Computed values

Calculations on Al2Pd3Ti (space group P-3m1) with EAM (force field) yield a volume of 16.5 Å³ per atom. With PET-MAD-S 1.6+D3(BJ) (machine-learned potential), we obtain for Cd7S4Se3 (space group R3m) a volume of 26.4 Å³ per atom. Calculations on AsNb4P5Ta2 (space group Cm) (uniaxial [001] strain of +0.5%) with PET-MAD-S 1.6 (machine-learned potential) yield a volume of 16.2 Å³ per atom. With PET-MAD-S 1.6 (machine-learned potential), we obtain for AuIn4 (space group Ccce) ((010) biaxial strain, ε = -2%) a volume of 24.1 Å³ per atom. Calculations on Bi2O9SrTa2 (space group I4/mmm) ((001) biaxial strain, ε = -3%) with PET-OMAD-S (machine-learned potential) yield a volume of 12.9 Å³ per atom. Experiment gives unstrained Bi2O9SrTa2 (I4/mmm) a volume of 13.85 Å³/atom (diffraction). With PBEsol, we obtain for rock salt NTi a volume of 9.3 Å³ per atom. When it is measured, the volume is 9.51 Å³/atom (diffraction). With PBEsol, we obtain for CsCl-type LuMg a volume of 24.7 Å³ per atom. As measured, it has a volume of 25.33 Å³/atom (diffraction). With PBE, we obtain for Co3NiSi8 (space group Cmmm) (at p = 8 GPa) a volume of 12.4 Å³ per atom.